compound & space group & case & measured & functional & remark & result \\
\hline
Mg$_{4}$GeHfO$_{8}$ & P3m1 & - & - & DFT (PBE) & - & m$_{e}$* 0.42 m_0 \\
chalcopyrite zinc germanium arsenide & - & +1.5% [001] uniaxial strain & unstrained ZnGeAs2 (chalcopyrite, I-42d): band gap 1.16 eV & PBE+D3(BJ) & - & computed lowest direct bandgap 0.177 eV \\
Sn$_{2}$S$_{2}$SeTe & P3m1 & uniaxial ε_[0001] = -1.5%, ε$_{⊥}$ = 0 & - & PBE+D3(BJ) & - & average nearest-neighbor distance 2.696 angstrom; shortest Sn–X distance (X in the first shell) 2.616 angstrom; maximum distance from Sn to its first-shell neighbors 2.931 angstrom \\
wurtzite BP & P63mc & - & BP (F-43m): volume 11.68 Å³/atom (diffraction) & SevenNet-l3i5 (machine-learned potential) & - & mean atomic volume 12 Å3/atom \\
MoOS & F-43m & +3.6% shear strain between [001] and [110] & - & DFT (LDA) & - & magnetization M 0.7 μB/atom \\
AuCdIn$_{8}$ & C222 & - & - & DFT (PBEsol) & - & volumetric mass density 8.132 g/cm3; average nearest-neighbor distance 2.845 angstrom; cell parameter a 6.572 angstrom; unit cell dimension b 11.77 angstrom; lattice constant c 6.485 angstrom; average In-site bond length (4 nearest neighbors) 2.957 angstrom \\
Al$_{4}$P$_{3}$As & Amm2 & -1.2% [010] uniaxial strain & - & DFT (PBEsol) & - & mean atomic volume 21 Å3/atom \\
InGaAlP3 & Cm & -1.6% biaxial strain in the (100) plane & - & GFN1-xTB (tight binding) & - & elastic strain energy 5.075 meV per atom; mean in-plane normal stress in the tension-positive convention -2.217 GPa \\
Sc$_{2}$CoZn$_{4}$Pb$_{4}$ & Pmm2 & - & - & DFT (PBE) & - & formation enthalpy -0.1 eV per atom \\
TaTe2 & - & sheet & - & SCAN & - & electron work function 4.5 eV \\
NbP & I41md & - & C44 109 GPa (tetragonal non-centrosymmetric, single crystal, 77 K, ultrasound pulse-echo) & DFT (LDA) & - & single-crystal elastic constant C44 99.77 GPa; Poisson's ratio (Voigt–Reuss–Hill average) 0.274; longitudinal wave velocity of the polycrystalline aggregate 7.347 km/s; transverse elastic wave velocity in the polycrystal 4.101 km/s; elastic-constant Debye temperature T$_{D}$ 546.6 K \\
Al$_{6}$Se$_{5}$S & Cm & - & - & r2SCAN+rVV10 & doubtful & m$_{e}$* 0.45 m_0 \\
Pb$_{4}$SeTe$_{3}$ & P4/mmm & - & - & DFT (PBEsol) & - & Hill shear modulus 27.42 GPa; aggregate Young's modulus Y (VRH) 68.77 GPa; single-crystal elastic constant C11 82.73 GPa; single-crystal elastic constant C12 52.25 GPa; single-crystal elastic constant C13 6.04 GPa \\
tantala & Cmmm & +2% [010] uniaxial strain & unstrained Ta2O5 (phase not stated): density 8.2 g/cm³ (printed as specific gravity) & DFT (PBE) & - & cell parameter a 3.828 angstrom; unit cell dimension b 13.41 angstrom; lattice constant c 3.890 angstrom; volumetric mass density 7.347 g/cm3; average nearest-neighbor distance 1.953 angstrom; shortest O–X distance (X in the first shell) 1.929 angstrom \\
ZrSiGe$_{2}$ & P3m1 & - & - & DFT (LDA) & - & DOS at the Fermi level 0.300 states/eV per atom; Fermi velocity averaged over the Fermi surface 1.912 10⁵ m/s \\
La$_{2}$TiCoS$_{6}$ & Fm$\bar{3}$m & - & - & DFT (PBEsol) & - & cell parameter a 9.103 angstrom; volumetric mass density 5.080 g/cm3; average nearest-neighbor distance 2.426 angstrom \\
HfZrS$_{2}$Se$_{2}$ & P$\bar{3}$m1 & - & - & LDA (VWN) & - & computed band gap 0.0 eV \\
MgGaScO4 & Imma & on the lattice of MgGaAlO4 & - & DFT (PBEsol) & - & reciprocal of the direction-averaged inverse hole effective mass 1.103 m_0 \\
MgZn$_{2}$O$_{3}$ & R3 & under an applied pressure of 10 GPa & - & DFT (PBEsol) & - & m$_{e}$* 0.24 m_0 \\
cadmium(II) fluoride & - & 2D form & - & hybrid DFT (HSE06) & - & E$_{vac}$ − E$_{VBM}$ 10.3 eV \\
GeNb$_{3}$C$_{3}$Sn & P3m1 & - & - & PET-OMat-S (machine-learned potential) & doubtful: it includes the strain energy of another functional's geometry & formation enthalpy 0.2 eV per atom \\
silicon dioxide & P6$_{2}$22 & - & SiO2 (phase not stated): band gap 9.0 eV (300 K) & PBE0 & - & computed band gap 8.2 eV \\
Ge2MoCrTe6 & - & sheet, +1% uniaxial strain in its plane, at right angles to a shortest lattice vector & - & rVV10 & - & conduction band minimum below the vacuum level 4.9 eV \\
Ga2AlN3 & P63mc & - & - & mBJ & - & m$_{e}$* 0.28 m_0 \\